DFT results

When WVO4 [P21/c] (spins alternating (001) planes) is calculated with PBE+U, the net magnetization is 0.00 μ_B/atom.
When Cs2MnSnTe4 [Fddd] (+2.4% uniaxial strain along [010]) is calculated with BLYP, the net magnetization is 0.62 μ_B/atom.
We ran vdW-DF on NiFe [P4/nmm] (-1% biaxial strain in the (110) plane) and found that its net magnetization is 1.57 μ_B/atom. As measured, unstrained Fe0.5Ni0.5 (alloy, Fm-3m) has a saturation moment per atom of 1.65 μB (magnetisation).
When NiMn2Te4 [Fd-3m] is calculated with DFT (LDA), the net magnetization is 0.80 μ_B/atom.
We ran PBEsol+SOC on GdIn [Pm-3m, #221] and found that its net magnetization is 3.57 μ_B/atom.
When RuCoPtAg [Pmmm, #47] (pressure: 4.5 GPa) is calculated with DFT-r2SCAN, the net magnetization is 1.14 μ_B/atom.
We ran DFT-PBE on CeCuBi [F-43m, #216] and found that its net magnetization is 0.28 μ_B/atom.
We ran DFT-PBE on a two-dimensional structure of iron(II) iodide (FeI2) (strained +2.4% along both in-plane axes) and found that its net magnetization is 1.33 μ_B/atom.
When cobalt aluminide (CoAl) [R-3m, #166] is calculated with DFT-PBE, the net magnetization is 0.34 μ_B/atom.
We ran DFT-PBEsol on Co2PtNi [Cmmm, #65] and found that its net magnetization is 1.11 μ_B/atom.
We ran PBE+U on CrZn3Fe8O16 [C222] and found that its net magnetization is 1.29 μ_B/atom.
We ran PBE0 on MgMnSe2 [P-4m2] and found that its net magnetization is 0.00 μ_B/atom.
We ran DFT-PBE on Ru4PtCu4Al3 [Cm, #8] (-2% isotropic strain within the (001) plane) and found that its net magnetization is 0.05 μ_B/atom.
When inverse Heusler Mn2CoAl [F-43m] (+0.8% biaxial strain in the (001) plane) is calculated with DFT-PBEsol (remark: doubtful), the net magnetization is 0.50 μ_B/atom. In the lab, unstrained Mn2CoAl (inverse Heusler, F-43m) shows a saturation moment per atom of 0.487 μB (arc-melted).
We ran DFT-PBEsol on Ti3Co3Ge2Si [P-62m] (-1.5% biaxial strain in the (0001) plane) and found that its net magnetization is 0.00 μ_B/atom.
When K6MnTe4 [P63mc] (spins ferromagnetic) is calculated with SCAN, the net magnetization is 0.45 μ_B/atom.